Simulation summary

| compound | symmetry | system | functional | remark | result | measured |
|---|---|---|---|---|---|---|
| 2H-WSe2 | - | +1.5% biaxial strain in the (0001) plane | PET-OMat-S+D3(BJ) (machine-learned potential) | without LO-TO splitting | highest optical phonon frequency at Γ 302 cm-1 | unstrained WSe2 (P63/mmc): highest zone-centre phonon = 310 cm⁻¹ (resonant Raman scattering) |
| HfSnO | P3m1 | - | r2SCAN+rVV10 | - | average volume per atom 20.4 Å3/atom | - |
| PtPd2In3 | P4/mmm | - | SG4 | - | density of states within about 0.2 eV of the Fermi energy 0.362 states/eV per atom | - |
| Cs5CuO2Te | P4/mmm | at 1.5 GPa | hybrid DFT (HSE06) | - | theoretical energy band gap 1.98 eV | - |
| In4AlGaN6 | Pm | +1% uniaxial strain along [100] | DFT (r2SCAN) | - | average volume per atom 13.9 Å3/atom | - |
| MgZnSe2 | R-3m | - | DFT (PBEsol) | - | formation energy -0.81 eV per atom | - |
| Ti3S2Te4 | P3m1 | - | DFT (r2SCAN) | - | theoretical energy band gap 0.00 eV | - |
| hexagonal diamond Si | P63/mmc | +3% shear strain between [1-100] and [0001] | TPSS | - | theoretical energy band gap 0.50 eV | unstrained Si (4-layer polytype, P63/mmc): band gap = 1.2 eV (optical transmission) |
| SrZn3Ag2 | P6/mmm | - | SevenNet-0 (machine-learned potential) | - | Hill shear modulus 15.12 GPa; modulus of elasticity (Hill average) 41.51 GPa; single-crystal elastic constant C11 68.29 GPa; single-crystal elastic constant C12 38.42 GPa; single-crystal elastic constant C13 47.54 GPa; single-crystal elastic constant C33 99.40 GPa | - |
| HfPtNiZn | F-43m | +2% biaxial strain in the (111) plane | MS-B86bl | - | average volume per atom 15.3 Å3/atom | - |
| PoTeSe4 | P2/m | +1.8% shear strain between [100] and [010] | r2SCAN+D3(BJ) | - | strain-induced change in total energy 0.821 meV per atom; shear stress τ 0.522 GPa | - |
| LiBaP | P63/mmc | - | DFT (LDA) | - | average volume per atom 24.2 Å3/atom | - |
| Ti2SO2 | C2 | - | DFT (LDA) | - | density of states within about 0.4 eV of the Fermi energy 0.439 states/eV per atom | - |
| LiLaSTe | P3m1 | - | DFT (r2SCAN) | doubtful: two programs disagree under PBEsol | CBM effective mass 1.04 m₀ | - |
| BaRh2GeP | Fmm2 | - | hybrid DFT (HSE06) | - | average volume per atom 20.6 Å3/atom | - |
| SrHg3F8 | Pm-3m | - | DFT (r2SCAN) | - | CBM effective mass 0.41 m₀ | - |
| In3Ga2As4P | Cm | - | HSEsol | - | theoretical energy band gap 0.81 eV | - |
| F | P63/m | at 4 GPa | GW (G₀W₀@PBEsol) | - | theoretical minimum vertical band gap 9.804 eV | - |
| TiRh3 | Pm-3m | +1.5% uniaxial strain along [001] | hybrid DFT (HSE06) | - | theoretical energy band gap 0.00 eV | unstrained TiRh3 (Pm-3m): band gap = 0 eV (a metal, no gap) |
| RhCu2Mg3 | P4/mmm | - | hybrid DFT (HSE06) | - | average volume per atom 15.4 Å3/atom | - |
| BaN2 | C2/c | - | DFT (LDA) | - | theoretical energy band gap 0.00 eV | - |
| Sn3MgO4 | Amm2 | +4.5% shear strain between [010] and [100] | rVV10 | - | theoretical minimum vertical band gap 1.994 eV | - |
| Ba2CoAuN | P4/mmm | at 3 GPa | DFT (r2SCAN) | without LO-TO splitting | highest optical phonon frequency at Γ 811 cm-1 | - |
| ThO2 | Fm-3m | at 12 GPa | HSE06+BSE | doubtful | binding energy of the lowest Q = 0 exciton 0.491 eV; refractive index at 589 nm including excitonic effects 2.197 | ThO2 (Fm-3m) at ambient pressure: refractive index = 2.1113 (at 589 nm) |
| Ti4TaCo3 | P4/mmm | - | DFT (r2SCAN) | - | min. optical phonon freq. at Γ (imag. as negative) 70.03 cm-1 | - |
| MoRhCu2 | P4/mmm | on the lattice of TiRhCu2 | SG4 | - | density of states within about 0.2 eV of the Fermi energy 1.176 states/eV per atom; mean Fermi velocity ⟨vF⟩ 3.009 10⁵ m/s | - |
| Ag2ZnGeS2Se2 | Fmm2 | - | DFT (r2SCAN) | without LO-TO splitting | highest optical phonon frequency at Γ 347 cm-1 | - |
| Mg2SiGeAs4 | I-4 | - | MACE-MPA-0 (machine-learned potential) | - | Hill shear modulus 22.13 GPa; modulus of elasticity (Hill average) 59.21 GPa; largest normal-mode wavenumber at the simulation cell's Brillouin-zone center 359.2 cm-1; alloy formation enthalpy from the I-42d parent compounds MgSiAs2 and MgGeAs2 -4.379 meV per atom; Hill-averaged Poisson ratio 0.338; isotropic aggregate VP 4.900 km s⁻¹ | - |
| Al4N3P | Pm | - | DFT (PBEsol) | - | min. optical phonon freq. at Γ (imag. as negative) 152.1 cm-1 | - |
| Ti2NbBi | P4/mmm | - | PET-OMat-S (machine-learned potential) | - | formation energy -0.12 eV per atom | - |
| Hf3TiIn | Imm2 | - | optB88-vdW | doubtful: it includes the strain energy of another functional's geometry | alloy formation enthalpy from the Immm parent compounds Ti4In and Hf4In 7.934 meV per atom | - |
| Pd7Ir | Fm-3m | - | hybrid DFT (HSE06) | - | average volume per atom 14.7 Å3/atom | - |